Simulation summary

At the DFT-r2SCAN level, TiRu2MoN4 (P3m1, #156) shows a V/N of 10.1 Å³/atom.
At the PET-MAD-S 1.6+D3(BJ) (machine-learned potential) level, Pb2Hg4SSe5 (P3m1, #156) shows a V/N of 31.5 Å³/atom.
According to DFT (LDA), Mo6SnGe (P4/mmm, #123) has a density of states within about 0.2 eV of the Fermi energy of 1.013 states/eV per atom.
At the r2SCAN+rVV10 level, PtSn4S8Se2 (P3m1, #156) shows an E_form of -0.54 eV/atom.
At the SCC-DFTB+LJ (tight binding) level, n-butane (C4H10) ((001) biaxial strain, ε = -1.2%) (remark: doubtful) shows a harmonic mean of the directional hole effective masses of 4.474 m0.
According to DFT-PBEsol, SiGe3N4O2 (P1, #1) ((001) biaxial strain, ε = +4.5%) (remark: doubtful: two programs disagree under PBEsol) has a strain-induced change in total energy of 36.77 meV/atom.
At the HSE06+D3 level, Zr5SSe9 (P3m1, #156) ((0001)-plane biaxial strain: -3%, cell clamped out of plane) shows a computed minimum vertical band gap of 1.538 eV and an avg. in-plane stress (+ = tension) of -4.722 GPa.
According to rVV10, C6H8O4 (P-1, #2) has a V/N of 8.8 Å³/atom. In experiments on it, the volume is 9.30 Å³/atom (150 K, diffraction).